formula  space group  case  method  remark  calculated band gap [eV]  experiment
TaNbB4  Pmmm  -  HSEsol+SOC  -  0.00  -
NbAu  P4/mmm, No. 123  -  HSE06  -  0.00  -
PbSnS2  Amm2  -1% biaxial strain in the (001) plane  HISS  -  0.98  unstrained PbSnS2 (Pnma): optical gap = 1.05 eV
ordered Cd₀.₅Zn₀.₅Se  P3m1, No. 156  -  WC  -  0.55  Cd0.5Zn0.5Se (alloy, F-43m): band gap = 2.1 eV (experimental value quoted from Adachi's 2009 compilation)
CoIn₂TiO₆  R3, No. 146  +0.75% biaxial strain in the (0001) plane  HSE06  -  2.92  -
HfO2  Pca21  -  HSE06  -  6.08  HfO2 (phase not stated): band gap = 5.6 eV (approximate, gate dielectric)
CsMg₄SbAs₂  P4/mmm, No. 123  -  HSE06  -  1.57  -
Mg₂Sc₆N  Fm3̄m, No. 225  -  HSE06  -  0.00  -
MgFe₃O₄  Pm3̄m, No. 221  spins 120° order  WC  -  0.00  -
YAgAl  P6̄m2, No. 187  -  HSE12s  -  0.00  -
Co₃CuAl₃  R3m, No. 160  +3% uniaxial strain along [0001]  GAM  -  0.00  -
Ga3AlNP3  R3m  -  PBEsol  -  0.00  -
Nb₂MoSe₄Te₂  P6̄m2, No. 187  -  HSEsol  -  0.00  -
VSe  P6₃/mmc, No. 194  -2% biaxial strain in the (0001) plane  PBEsol  not the ground state  0.00  -
MnSnGe  I4mm, No. 107  -  SCAN+rVV10  -  0.00  -
scrutinyite (PbO₂)  -  at 8 GPa  HSE06  -  0.55  PbO2 (β, P42/mnm) at ambient pressure: optical gap = 1.7 eV